Computed values

- alpha-Mg₂C₃: DSH theoretical smallest valence-to-conduction band gap at the same k-point 4.061 eV
- K₂SiP₂ in No. 72: r²SCAN0 theoretical smallest valence-to-conduction band gap at the same k-point 3.425 eV
- ordered Sn₀.₁₂₅Ge₀.₁₂₅Si₀.₇₅ in No. 6, +1.5% [100]/[001] shear strain: hybrid DFT (HSE06) theoretical smallest valence-to-conduction band gap at the same k-point 0.660 eV
- In3BN3P in P3m1, +2% biaxial strain in the (11-20) plane: HISS theoretical smallest valence-to-conduction band gap at the same k-point 0.389 eV, E_strain 11.72 meV/atom, avg. in-plane stress (+ = tension) 6.381 GPa
- MgSnSeO₆ in No. 149: hybrid DFT (HSE06) theoretical smallest valence-to-conduction band gap at the same k-point 3.808 eV
- YScN₂ in No. 160: DFT (r2SCAN) theoretical smallest valence-to-conduction band gap at the same k-point 1.008 eV
- ordered Hg₀.₇₅Zn₀.₂₅Se in No. 121: hybrid DFT (HSE06) theoretical smallest valence-to-conduction band gap at the same k-point 0.360 eV, directionally averaged hole effective mass (harmonic mean) 0.085 mₑ
- 2H-WSe₂ in No. 194, +6.75% [11̄00]/[112̄0] shear strain: r²SCAN+D3(BJ) theoretical smallest valence-to-conduction band gap at the same k-point 1.589 eV; vs experimental value: unstrained WSe2 (2H, P63/mmc): smallest direct gap = 1.78 eV (single crystal, 117 K, A exciton series limit, n = 2 to 5, thickness above 200 nm, exciton absorption series)
- NaBiHf₂O₆ in No. 146, +2% [112̄0] uniaxial strain: hybrid DFT (HSE06) theoretical smallest valence-to-conduction band gap at the same k-point 4.493 eV
- ordered PbZn₂S₂.₅Se₀.₅ in No. 160: hybrid DFT (HSE06) theoretical smallest valence-to-conduction band gap at the same k-point 1.544 eV
- Nb₂S₅ in No. 43: DFT (r2SCAN) (remark: doubtful: this method may have relaxed the cell to another structure than the given one) theoretical smallest valence-to-conduction band gap at the same k-point 1.919 eV
- BaPb₂Br₅Cl in No. 8: DD-r²SCANH theoretical smallest valence-to-conduction band gap at the same k-point 5.273 eV
- Y2HfO5 in Cmcm, on the lattice of La2HfO5: DFT (r2SCAN) theoretical smallest valence-to-conduction band gap at the same k-point 4.341 eV
- kesterite AgCuZnSnSe₄: GW (G0W0@HSE06) theoretical smallest valence-to-conduction band gap at the same k-point 0.787 eV; vs experimental value: AgCuZnSnSe4 (alloy, I-4): band gap = 1.12 eV (film)
- ordered SrS₀.₅Te₀.₅ in No. 123: DD-RSH-CAM theoretical smallest valence-to-conduction band gap at the same k-point 3.194 eV
- Y₆C₃Se₂S in No. 12: mBEEF theoretical smallest valence-to-conduction band gap at the same k-point 0.642 eV